## Mg2HgSeTe2 (I-4m2)
DFT (PBE) results
wavenumber of the lowest-lying optical phonon at the Brillouin zone centre (negative if imaginary): 33.99 cm-1

## NaNO2 (Imm2)
HSE06@PBE results
calculated lowest direct bandgap: 4.601 eV
measured: optical gap = 3.14 eV (293.15 K, optical absorption edge)

## AuInCl4 (C2/m)
LDA (VWN) results
electron effective mass m*: 0.41 m_e

## Ge2Bi2SeTe4 (Cm)
DFT (PBEsol) results
formation energy: -0.11 eV atom⁻¹

## ordered Si0.5Sn0.5 (I-4m2), at 4 GPa
DFT (PBEsol) results
calculated band gap: 0.00 eV

## Pb5S4Te (I4/m)
DFT (PBEsol) results
volume: 27.2 A^3/atom

## ordered AlSe0.5S0.5, ultrathin sheet
HSEsol results
calculated band gap: 2.77 eV

## VReSe2S2, ultrathin sheet, +1% uniaxial strain in its plane, at right angles to a shortest lattice vector, other dimensions held
PW91 results
remark: doubtful
CBM depth below vacuum: 4.32 eV